Within DFT-PBE, a 2D sheet of As4Se3S3 (uniaxially strained by +2% along a shortest lattice vector) is found to have a mh* (harmonic average over directions) of 0.589 m0.
Within DFT-PBE, Zn2MnBa (P4/mmm) (AFM stacking of FM (110) layers) is found to have a volume of 22.3 Å^3/atom.
Within DFT-PBE, GaIn3P4 (Cm) (-0.5% (100) biaxial strain) is found to have a conduction-band effective mass of 0.06 m0.
Zn3MgO4 (P3m1) was studied in hybrid DFT (HSE06), where its theoretical direct band gap equals 2.880 eV. When Mg0.25Zn0.75O (alloy, wurtzite, P63mc) is measured, the band gap is 3.8 eV (film, 300 K, optical absorption).
GaAlN2 (Pmn21) (+1.5% biaxial strain in the (100) plane) was studied in DFT-PBEsol, where its conduction-band effective mass equals 0.24 m0.
ReZnPb2O6 (Fm-3m) was studied in SevenNet-l3i5 (machine-learned potential), where its Voigt–Reuss–Hill shear modulus equals 35.93 GPa, its VRH Young's modulus equals 98.70 GPa, its elastic stiffness constant C11 equals 161.8 GPa, its elastic stiffness constant C12 equals 114.0 GPa, its elastic stiffness constant C44 equals 47.18 GPa and its isotropic Poisson ratio (VRH) equals 0.373.
Within B3LYP+D3(BJ), rock-salt LiCl (Fm-3m) (+4.5% biaxial strain in the (110) plane) is found to have a theoretical direct band gap of 7.763 eV. Measurements on unstrained LiCl (rock salt, Fm-3m) find a band gap of 9.4 eV (mostly low-temperature values).
ScInO3 (P6_3/mmc) (+0.75% (0001) biaxial strain) was studied in DFT-PBEsol (remark: doubtful), where its mh* (harmonic average over directions) equals 0.670 m0.